Ti7TaSi8 (Pmmm); DFT (PBEsol); formation energy -0.57 eV per atom
B2 nickel monoaluminide (Pm-3m), -1.5% biaxial strain parallel to (111); PET-MAD-S 1.6 (machine-learned potential); volume 11.4 Å³ per atom; vs experiment: unstrained NiAl (Pm-3m): volume 11.96 Å³/atom (diffraction)
Al5P3AsSb (R3m); r2SCAN meta-GGA; density 3.120 g/cm³; mean distance to the nearest neighbour 2.411 Å; lattice constant a 3.992 Å; lattice constant c 49.10 Å; mean distance from the Al site to its 4 nearest neighbours 2.451 Å
willemite-II silicon nitride (I-43d); SevenNet-l3i5 (machine-learned potential); volume 9.7 Å³ per atom; vs experiment: Si3N4 (P63/m): volume 10.39 Å³/atom (150 K, diffraction)
WSnO5 (Pmma), -0.8% biaxial strain parallel to (001); rev-vdW-DF2; lattice constant a 3.842 Å; lattice constant b 3.692 Å; lattice constant c 14.69 Å; density 6.099 g/cm³; mean distance to the nearest neighbour 1.899 Å; shortest distance from O to its first shell of neighbours 1.711 Å
AlGaAsSb (P3m1); DFT (PBEsol); shear modulus (Hill average) 31.38 GPa; Young's modulus (Hill average) 79.76 GPa; elastic constant C11 100.5 GPa; elastic constant C12 39.12 GPa; elastic constant C13 28.74 GPa; elastic constant C33 129.1 GPa
Li6CO (P-6m2); MACE-MPA-0 (machine-learned potential); formation energy -0.40 eV per atom
CuMgPCl (I-4m2); DFT (PBEsol) (remark: doubtful: it includes the strain energy of another functional's geometry); formation energy -0.47 eV per atom
AlBSb2 (R3m), biaxially strained by +2.25% in the (0001) plane, cell otherwise fixed; DFT (PBEsol); density of states within about 0.2 eV of the Fermi level 0.046 states/eV per atom; energy relative to the unstrained cell 10.44 meV/atom; mean in-plane stress, positive in tension 3.080 GPa
Pd5Ni3 (Cmm2); EAM (force field); bulk modulus 170 GPa
CuCo2 (P-3m1); PET-OMat-S (machine-learned potential); shear modulus (Hill average) 77.73 GPa; Young's modulus (Hill average) 203.1 GPa; elastic constant C11 314.0 GPa; elastic constant C12 125.9 GPa; elastic constant C13 93.51 GPa; elastic constant C33 318.6 GPa
Mg3Se2Te (P3m1), +0.75% biaxial strain parallel to (0001); DFT (PBEsol); energy relative to the unstrained cell 0.554 meV/atom; mean in-plane stress, positive in tension 0.484 GPa
ZrMoN2 (P3m1); r2SCAN+rVV10; density of states within about 0.2 eV of the Fermi level 0.482 states/eV per atom
Ni2GeSi (P21/m); DFT (PBEsol); volume 12.7 Å³ per atom
ScSi2NbO8 (I-4m2), biaxially strained by +3.6% in the (001) plane, cell otherwise fixed; DFT (PBE); hole mass (harmonic mean over directions) 2.357 m_e; energy relative to the unstrained cell 32.14 meV/atom; mean in-plane stress, positive in tension 12.13 GPa
SnSi7C8 (Cm); optB88-vdW; hole mass (harmonic mean over directions) 0.717 m_e
Zn2Ta (Fd-3m), under uniaxial strain of +0.5% in the [111] direction; r2SCAN+SOC; volume 14.6 Å³ per atom
Sn2Ni3Ag2 (C2/m), uniaxial [010] strain of +1.5%, laterally clamped; DFT (PBE); mean distance to the nearest neighbour 2.604 Å; shortest distance from Ag to its first shell of neighbours 2.668 Å; longest distance from Ag to its first shell of neighbours 2.880 Å
Ir2CoSi6 (P-3m1), under uniaxial strain of -2% in the [1-100] direction; optB86b-vdW; density of states within about 0.2 eV of the Fermi level 0.328 states/eV per atom; energy relative to the unstrained cell 2.286 meV/atom; uniaxial stress, positive in tension -2.334 GPa
CdSnSeTe (P4/mmm); r2SCAN meta-GGA; density of states within about 0.2 eV of the Fermi level 0.178 states/eV per atom; mean Fermi velocity 7.425 10⁵ m/s
L12 NbRu3 (Pm-3m), at 7.5 GPa; MACE-MPA-0 (machine-learned potential); volume 14.6 Å³ per atom
GaScY2N4 (Cm); r2SCAN meta-GGA; mean distance from the Ga site to its 6 nearest neighbours 2.330 Å
NbSnO4 (R-3m); SevenNet-l3i5 (machine-learned potential); shear modulus (Hill average) 66.92 GPa; Young's modulus (Hill average) 171.2 GPa; elastic constant C11 206.3 GPa; elastic constant C12 55.63 GPa; elastic constant C13 115.0 GPa; elastic constant C33 185.7 GPa
AlGa3P2Sb2 (Amm2); MACE-MPA-0 (machine-learned potential) (remark: without LO-TO splitting); highest zone-center phonon 382 cm⁻¹